Q: What does r²SCAN+rVV10 give for BaKPrS2Te in Cmcm?
A: The volume is 32 Å³/atom.

Task: estimate the DFT (r2SCAN) result for GeTi2 in I4/mmm.
Answer: volume 16 Å³/atom

Task: estimate the DFT (r2SCAN) result for GaIn2S4 in Fd-3m.
Answer: volume 22 Å³/atom

Q: What does r²SCAN+rVV10 give for AlCaGeN3 in Cc?
A: The volume is 12 Å³/atom.

Task: estimate the DFT (r2SCAN) result for TaNiIr in Pnma.
Answer: volume 14 Å³/atom

Q: What does DFT (r2SCAN) give for BO4W in Amm2?
A: The volume is 10 Å³/atom.

Task: estimate the r²SCAN+rVV10 result for ZnSnO2 in Pca21.
Answer: volume 16 Å³/atom

Q: What does r²SCAN+rVV10 give for InN2Zn in I-42d?
A: The volume is 13 Å³/atom.

Task: estimate the hybrid DFT (HSE06) result for Ba3Bi3La in R3c.
Answer: volume 41 Å³/atom

Q: What does r²SCAN+rVV10 give for Be4MgSSe4 in R3m?
A: The volume is 18 Å³/atom.

Task: estimate the DFT (r2SCAN) result for Al3Cu12Si4 in I-43d.
Answer: volume 12 Å³/atom

Q: What does r²SCAN+rVV10 give for SbTeI in C2/m?
A: The volume is 36 Å³/atom.
When it is measured, the volume is 34.63 Å³/atom (diffraction).

Q: What does r²SCAN+U give for BO4V in P3_121?
A: The volume is 12 Å³/atom.

Q: What does r²SCAN+rVV10 give for RbKHgGe in Ama2?
A: The volume is 34 Å³/atom.

Q: What does hybrid DFT (HSE06) give for CdHg5S6 in C2?
A: The volume is 26 Å³/atom.

Q: What does r²SCAN+rVV10 give for LiPtSe in F-43m?
A: The volume is 17 Å³/atom.

Task: estimate the hybrid DFT (HSE06) result for AlScSe3 in R3m.
Answer: volume 25 Å³/atom

Task: estimate the DFT (r2SCAN) result for BiCoO6SrTi in P4mm.
Answer: volume 13 Å³/atom

Q: What does DFT (r2SCAN) give for NaNbO3 (sodium metaniobate) in Pc?
A: The volume is 12 Å³/atom.
In the lab, NaNbO3 (Pbcm) shows a volume of 11.89 Å³/atom (diffraction).

Q: What does HSE06+D3 give for GaHg2LiSe4 in I-42m?
A: The volume is 25 Å³/atom.

Task: estimate the DFT (r2SCAN) result for BeScSi in P4/nmm.
Answer: volume 15 Å³/atom

Q: What does DFT (r2SCAN) give for HIr3Sc in Pm-3m?
A: The volume is 13 Å³/atom.

Q: What does DFT (r2SCAN) give for KBa2SrTi2Ta2O12 in R-3m?
A: The volume is 13 Å³/atom.

Task: estimate the rev-vdW-DF2 result for Ag4Br in Cmcm.
Answer: volume 21 Å³/atom

Task: estimate the r²SCAN+rVV10 result for YBO3 (yttrium orthoborate) in R32.
Answer: volume 12 Å³/atom
In the lab, YBO3 (Cmcm) shows a volume of 10.89 Å³/atom (diffraction).

Task: estimate the DFT (r2SCAN) result for Ca3InRh5 in P-3m1.
Answer: volume 19 Å³/atom

Task: estimate the DFT (r2SCAN) result for quaternary Heusler AlCoMnV in F-43m.
Answer: volume 12 Å³/atom

Task: estimate the DFT (r2SCAN) result for ZrMnCo4Zn2 in R-3m.
Answer: volume 13 Å³/atom

Q: What does DFT (r2SCAN) give for BiPSe3 in R3c?
A: The volume is 30 Å³/atom.

Q: What does DFT (r2SCAN) give for NbP5Sc4 in I4/mmm?
A: The volume is 18 Å³/atom.

Q: What does r²SCAN+D4 give for MoZr2 in P-3m1?
A: The volume is 20 Å³/atom.

Q: What does r²SCAN+rVV10 give for KNaTa2O6 in R3?
A: The volume is 12 Å³/atom.